Calculated properties

| Formula | Symmetry | System | Method | Refractive index at 589 nm with excitons | observed |
|---|---|---|---|---|---|
| Na2MgSiS4 | #121 | - | HSE06+BSE | 2.366 | - |
| rubidium lithium selenide (RbLiSe) | #129 | - | HSE06+BSE | 2.327 | - |
| rubidium lithium sulfide (RbLiS) | #129 | - | HSE06+BSE | 2.175 | - |
| MgAl2O4 spinel | Fd-3m | -2.4% biaxial strain in the (111) plane | HSE06+BSE | 1.765 | unstrained MgAl2O4 (spinel, Fd-3m): refractive index = 1.72 (visible light) |
| Na3BrF2 | #164 | - | HSE06+BSE | 1.684 | - |
| CaZn2PBr3 | Pm | - | G0W0+BSE | 2.237 | - |
| barium bismuth niobium oxide (Ba2BiNbO6) | #148 | - | HSE06+BSE | 2.562 | - |
| NaSrAlH6 | F-43m | - | HSE06+BSE | 2.160 | - |
| α-gallium oxide | - | (10-10) biaxial strain, ε = +2% | HSE06+BSE | 2.064 | Ga2O3 (R-3c): refractive index = 2.01 (film, 269 nm, at 633 nm, spectroscopic ellipsometry) |
| lanthanum yttrium oxide (La4Y2O9) | #164 | - | HSE06+BSE | 2.158 | - |
| PbFCl-type SrFI | - | - | G0W0+BSE | 1.873 | - |
| aluminum nitride | #136 | (110) biaxial strain, ε = +2% | HSE06+BSE | 2.185 | unstrained AlN (wurtzite, P63mc): refractive index = 2.1 (at 555 nm, 300 K) |
| Ag3LuBr6 | R3 | - | HSE06+BSE | 2.223 | - |
| 2H-silicon carbide | #186 | - | HSE06+BSE | 2.710 | refractive index = 2.6686 (2H, at 500 nm) |
| TiGeO4 | Pmn21 | - | HSE06+BSE | 2.344 | - |
| gallium aluminum nitride (GaAl7N8) | #65 | (001) biaxial strain, ε = +1% | HSE06+BSE | 2.374 | - |